compound & space group & case & method & remark & computed Eg [eV] & experiment \\
\hline
beta-PbO2 & P42/mnm & - & SOGGA & - & 0.00 & optical gap 1.7 eV (β) \\
GaAt₃ & C2/m & - & rVV10 & doubtful: the gap is so narrow that the bands may be crossed or inverted & 0.14 & - \\
Zn3CdO4 & Pm-3m & - & LDA & - & 0.00 & Zn3CdO4 (alloy, P63mc): band gap 2.46 eV (film, near-band-edge luminescence) \\
Sc-Ti-Mn compound ScTiMn₄ & F4̄3m & -3% biaxial strain in the (111) plane & WC & - & 0.00 & - \\
TaNbTe2 & P-62m & - & HSE12 & - & 0.00 & - \\
Ti₄ZrN₄ (titanium zirconium nitride) & I4/m & -3% biaxial strain in the (001) plane & rev-vdW-DF2 & - & 0.00 & - \\
Hf₄ON & Cmmm & on the lattice of Hf4CN & HSE06 & - & 0.00 & - \\
Mn2FeC6As6 & P-31m & - & HSE06 & - & 0.67 & - \\
MgHgO₂ (magnesium mercury oxide) & R3̄m & +2.4% uniaxial strain along [0001], other dimensions held & HSE06 & - & 3.06 & - \\
Ca-Al-La-Ga compound CaAlLaGa & F4̄3m & - & OFR2 & - & 0.00 & - \\
A15 Mo₃Sn & - & +1.6% biaxial strain in the (110) plane, other dimensions held & HSE06 & - & 0.00 & - \\
Cu₂GeS₃ & Imm2 & - & HSE06 & doubtful & 0.64 & Cu2GeS3 (Cc): band gap 1.65 eV (powder, 295 K, quantum-efficiency edge) \\
InGaS₂ (indium gallium sulfide) & R3m & +1% uniaxial strain along [0001] & HSE06+D3(BJ) & - & 2.01 & - \\
CsBrCl & C2/m & - & HSE06 & - & 3.79 & - \\
Al₆P₃AsSb₂ & P3m1 & - & LC-ωPBE & - & 5.24 & - \\
Cd3HgZn2Te6 & P3m1 & - & vdW-DF-C09 & - & 0.34 & - \\